DFT results

Q: What does PBE give for Ca₄CSeI₂ in C2/m, no. 12?
A: The volume is 28.0 Å³ per atom.

Task: estimate the PET-OMat-S (machine-learned potential) result for Ba₂Mn₂Sb₃Bi in Immm, no. 71 (ε_biax = -3% in the (001) plane).
Answer: volume 30.4 Å³ per atom

Q: What does SevenNet-0 (machine-learned potential) give for ScInN₂ in P4/mmm, no. 123?
A: The volume is 12.3 Å³ per atom.

Q: What does MACE-MPA-0 (machine-learned potential) give for Ag2PdPbO4 in I-4m2 (at 3 GPa)?
A: The volume is 13.7 Å³ per atom.

Q: What does r2SCAN give for Si2C3 in R3m (at 6 GPa)?
A: The volume is 9.1 Å³ per atom.

Task: estimate the SevenNet-0 (machine-learned potential) result for TiTaNbC₃ in P3̄m1, no. 164 (ordered P3̄m1 structure with 33% unlike-atom pairs).
Answer: volume 11.0 Å³ per atom

Q: What does PBE give for Sr₂Hg₄TlIn in R3̄m, no. 166 (uniaxially strained by -3.6% along [0001])?
A: The volume is 28.4 Å³ per atom.

Task: estimate the PBE result for aluminum oxide in R3m, no. 160 (uniaxially strained by +0.75% along [112̄0]).
Answer: volume 9.3 Å³ per atom
Measurements on unstrained Al2O3 (R-3c) find a volume of 8.47 Å³/atom (diffraction).

Task: estimate the LDA result for TaNbN₂ in Pmm2, no. 25 (ordered Pmm2 structure with 50% unlike-atom pairs).
Answer: volume 10.5 Å³ per atom

Task: estimate the LDA result for GeSb2S4 in R-3m (+1% biaxial strain in the (0001) plane) (remark: doubtful: it relaxed to a cell whose proportions differ from the given one's by over 8%).
Answer: volume 21.0 Å³ per atom

Task: estimate the PBE result for Ga₂PSb in P4̄m2, no. 115.
Answer: volume 25.2 Å³ per atom

Task: estimate the PBE result for Li₄NbO₄ in I4/m, no. 87 (uniaxially strained by +0.5% along [100]).
Answer: volume 10.9 Å³ per atom

Task: estimate the LDA result for AgCuN in P6̄m2, no. 187.
Answer: volume 12.9 Å³ per atom

Task: estimate the PBEsol result for wurtzite SiGe.
Answer: volume 21.4 Å³ per atom

Task: estimate the PBE result for TaNb₃Bi₄ in Pmm2, no. 25.
Answer: volume 23.3 Å³ per atom

Task: estimate the r2SCAN result for beta′-AgZn.
Answer: volume 15.5 Å³ per atom
Measurements on it find a volume of 15.72 Å³/atom (diffraction).

Q: What does PBE give for Zr2Ti3N5 in R-3m (-1% uniaxial strain along [1-100])?
A: The volume is 10.6 Å³ per atom.

Q: What does rVV10 give for Ge₂Au₂Te₅ in P3̄m1, no. 164 (ordered P3̄m1 structure with 29% unlike-atom pairs)?
A: The volume is 27.2 Å³ per atom.

Task: estimate the PET-MAD-S 1.6 (machine-learned potential) result for Ta₂WCN₂ in Amm2, no. 38.
Answer: volume 11.4 Å³ per atom

Task: estimate the GFN1-xTB (tight binding) result for GaAl₃P₃As in Cm, no. 8 (ε_biax = +1% in the (001) plane).
Answer: volume 21.9 Å³ per atom

Q: What does SCAN give for YKO₂ in P6₃/mmc, no. 194 (under 1.5 GPa pressure)?
A: The volume is 18.3 Å³ per atom.

Q: What does r2SCAN give for Pb₂SO₅ in C2/m, no. 12 (ε_biax = +1% in the (001) plane)?
A: The volume is 15.9 Å³ per atom.
In experiments on unstrained Pb2SO5 (C2/m), the volume is 15.39 Å³/atom (diffraction).

Task: estimate the PBE result for CaAgCoAs₂ in I4̄m2, no. 119.
Answer: volume 19.1 Å³ per atom

Task: estimate the PBEsol result for KCu₄Se₃ in P4/mmm, no. 123 (uniaxially strained by +1.2% along [100]).
Answer: volume 18.9 Å³ per atom